Calculated properties

Crystal; Symmetry; Method; Result; experiment
ordered Sn0.25Ge0.25Si0.5O2; No. 143; GLLB-SC; calculated smallest direct gap 6.724 eV; -
quartz-type germania; -; rigid-ion Morse (force field); volume 17 Å³/atom; volume = 13.54 Å³/atom (298 K, diffraction)